First-principles data

We ran HSE06 on Al2 As5 B1 Ga2 (R3m) (-3.6% uniaxial strain along [0001]) and found that its cell length a is 3.926 Å, its c is 46.27 Å, its calculated density is 4.669 g/cm³, its mean NN distance is 2.321 Å, its shortest As–neighbor distance in the first coordination shell is 2.033 Å and its first-shell As bond distance (max.) is 2.410 Å.
Experimentally, C1 Ga1 Ta2 (MAX phase, P63/mmc) at ambient pressure has a = 3.1, c = 13.57 Å. Experimentally, C1 Ga1 Ta2 (P63/mmc) at ambient pressure has a density of 13.05 g/cm³ (theoretical density from lattice parameters). We ran r2SCAN on C1 Ga1 Ta2 (P6_3/mmc) (at 15 GPa) and found that its cell length a is 3.040 Å, its c is 13.30 Å, its calculated density is 13.84 g/cm³, its mean NN distance is 2.292 Å and its average of the 12 shortest interatomic distances from the Ga site is 2.885 Å.
When Fe3Ir4Si (I4/mmm) is calculated with r2SCAN, the cell length a is 4.008 Å, the c is 13.22 Å, the calculated density is 15.09 g/cm³ and the mean NN distance is 2.570 Å.
When Hg1 Sn1 Te3 Zn1 (I4mm) (at 1 GPa) is calculated with r2SCAN, the cell length a is 4.272 Å, the c is 18.09 Å, the calculated density is 7.721 g/cm³, the mean NN distance is 2.890 Å and the average of the 6 shortest interatomic distances from the Sn site is 3.042 Å.
In the lab, PdSn (Pnma) shows a = 6.13, b = 3.87, c = 6.32 Å (diffraction, on the paper's own axes). We ran r2SCAN on orthorhombic PdSn (+1.6% uniaxial strain along [010]) and found that its cell length a is 6.113 Å, its b-axis length is 3.977 Å, its c is 6.433 Å, its calculated density is 9.561 g/cm³, its mean NN distance is 2.669 Å and its shortest Sn–neighbor distance in the first coordination shell is 2.669 Å.
When Ge4 Pd3 Sr2 Zn1 (P-4m2) (-1% uniaxial strain along [001]) is calculated with r2SCAN, the cell length a is 4.395 Å, the c is 10.25 Å, the calculated density is 7.130 g/cm³, the mean NN distance is 2.699 Å, the shortest Ge–neighbor distance in the first coordination shell is 2.521 Å and the first-shell Ge bond distance (max.) is 2.572 Å.
Experimentally, Ta2O5 (C2/c) has a = 12.785, b = 4.854, c = 5.528 Å (X-ray powder diffraction, on the paper's own axes). Experimentally, Ta2O5 (phase not stated) has a density of 8.2 g/cm³ (given as specific gravity). When B-ditantalum pentoxide is calculated with HSE06, the cell length a is 12.82 Å, the b-axis length is 4.874 Å, the c is 5.539 Å, the calculated density is 8.722 g/cm³, the mean NN distance is 1.890 Å and the conventional-cell β is 103.5 degrees.
We ran r2SCAN on C2 Ga1 W3 (P6_3/mmc) (at 4 GPa) and found that its cell length a is 3.051 Å, its c is 18.18 Å, its calculated density is 14.62 g/cm³, its mean NN distance is 2.223 Å, its shortest C–neighbor distance in the first coordination shell is 2.102 Å and its first-shell C bond distance (max.) is 2.182 Å.
As measured, Ge6 Ir7 Y4 (Im-3m) has a = 8.324 Å (U4Re7Si6 type). We ran r2SCAN on Ge6 Ir7 Y4 (Im-3m) and found that its cell length a is 8.360 Å, its calculated density is 12.15 g/cm³ and its mean NN distance is 2.671 Å.
As measured, unstrained SnTe (rock salt, Fm-3m) has a density of 6383 kg/m³ (300 K). We ran r2SCAN+rVV10 on SnTe (stannous telluride) (Pnma) (+0.5% uniaxial strain along [010]) and found that its cell length a is 12.27 Å, its b-axis length is 4.448 Å, its c is 4.752 Å, its calculated density is 6.311 g/cm³, its mean NN distance is 2.949 Å and its shortest Te–neighbor distance in the first coordination shell is 2.949 Å.
We ran r2SCAN on Mo3Cr2 (P4/mmm) (-1.2% uniaxial strain along [001]) and found that its cell length a is 3.045 Å, its c is 14.98 Å, its calculated density is 9.364 g/cm³, its mean NN distance is 2.616 Å, its shortest Mo–neighbor distance in the first coordination shell is 2.608 Å and its first-shell Mo bond distance (max.) is 3.200 Å.
In experiments on SrO (Fm-3m) at ambient pressure, the density is 5.04 g/cm³. When SrO (strontium monoxide) (Pm-3m) (at 20 GPa) is calculated with HSE06, the cell length a is 2.962 Å, the calculated density is 6.623 g/cm³, the mean NN distance is 2.565 Å, the shortest Sr–neighbor distance in the first coordination shell is 2.565 Å, the first-shell Sr bond distance (max.) is 2.565 Å and the relative volume change is -13.46 %.
When Ba4Ta2O9 (P63/m) at ambient pressure is measured, a = 6.189, c = 16.128 Å (diffraction). We ran r2SCAN on Ba4Ta2O9 (P63/m) (at 4 GPa) and found that its cell length a is 6.035 Å, its c is 16.15 Å, its calculated density is 6.878 g/cm³, its mean NN distance is 2.137 Å, its shortest O–neighbor distance in the first coordination shell is 1.888 Å and its first-shell O bond distance (max.) is 2.139 Å.
We ran r2SCAN on Nb5 Ni1 Pt1 Ti1 (Pmm2) (+1.5% biaxial strain in the (100) plane) and found that its cell length a is 5.051 Å, its b-axis length is 5.191 Å, its c is 5.163 Å, its calculated density is 9.399 g/cm³, its mean NN distance is 2.618 Å and its shortest Pt–neighbor distance in the first coordination shell is 2.815 Å.
When Fe3 In4 (C2/m) (at 12 GPa) is calculated with PBEsol, the cell length a is 10.99 Å, the b-axis length is 4.145 Å, the c is 5.383 Å, the calculated density is 9.238 g/cm³, the mean NN distance is 2.458 Å and the shortest In–neighbor distance in the first coordination shell is 2.524 Å.
We ran HSE06+D3 on CHCl3 (trichloromethane) (P6_3) (at 8 GPa) and found that its cell length a is 5.474 Å, its c is 5.807 Å, its calculated density is 2.631 g/cm³, its mean NN distance is 1.471 Å and its average first-shell bond length around the Cl site is 1.733 Å.
As measured, Mn4N (Pm-3m) has a = 3.87 Å (perovskite) and a density of 6.789 g/cm³ (X-ray density). We ran PBEsol on Mn4N (tetramanganese nitride) (Pm-3m) (remark: doubtful) and found that its cell length a is 3.689 Å, its calculated density is 7.731 g/cm³, its mean NN distance is 1.997 Å, its shortest Mn–neighbor distance in the first coordination shell is 1.845 Å and its first-shell Mn bond distance (max.) is 2.609 Å.
We ran HSE06+D3 on Bi1 Li1 O2 (P2_1/m) and found that its cell length a is 5.021 Å, its b-axis length is 3.532 Å, its c is 6.568 Å, its calculated density is 7.194 g/cm³, its mean NN distance is 1.941 Å and its conventional-cell β is 100.7 degrees.
When MgHgZn2Se2S2 (Cm) is calculated with PBEsol, the cell length a is 15.00 Å, the b-axis length is 4.008 Å, the c is 6.914 Å, the calculated density is 5.201 g/cm³, the mean NN distance is 2.410 Å and the conventional-cell β is 117.4 degrees.
When Ag4 Co3 Cu1 (P2/m) (+0.5% biaxial strain in the (001) plane) is calculated with PBEsol, the cell length a is 4.758 Å, the b-axis length is 2.662 Å, the c is 8.783 Å, the calculated density is 10.05 g/cm³, the mean NN distance is 2.572 Å and the shortest Co–neighbor distance in the first coordination shell is 2.462 Å.
When Co1 Ni1 Ru1 Si6 (Imm2) is calculated with r2SCAN, the cell length a is 3.777 Å, the b-axis length is 5.557 Å, the c is 11.48 Å, the calculated density is 5.338 g/cm³ and the mean NN distance is 2.319 Å.
When WIr (Pmma) is measured, a = 4.452, b = 2.76, c = 4.811 Å (on the paper's own axes). We ran PBEsol on B19 WIr (Pmma) and found that its cell length a is 4.442 Å, its b-axis length is 2.756 Å, its c is 4.807 Å, its calculated density is 21.22 g/cm³ and its mean NN distance is 2.712 Å.
We ran r2SCAN on ordered Ga0.6Al0.4As (I-4m2) and found that its cell length a is 4.014 Å, its c is 28.30 Å, its calculated density is 4.645 g/cm³, its mean NN distance is 2.454 Å, its shortest Ga–neighbor distance in the first coordination shell is 2.454 Å and its first-shell Ga bond distance (max.) is 2.459 Å.
When Ag2 As2 Au1 K3 (C2/m) is calculated with HSE06, the cell length a is 10.72 Å, the b-axis length is 6.015 Å, the c is 8.030 Å, the calculated density is 4.966 g/cm³ and the mean NN distance is 2.889 Å.